{"compound": "InAs", "space_group": "P63/mmc", "method": "PET-OMAD-S (machine-learned potential)", "volume [Å³ per atom]": 23.0, "observed": "InAs (F-43m): volume 27.79 Å³/atom (diffraction)"}
{"compound": "In2GaAlAs3P", "space_group": "Cm", "system": "-2% isotropic strain within the (001) plane", "method": "r2SCAN+SOC", "volume [Å³ per atom]": 24.2}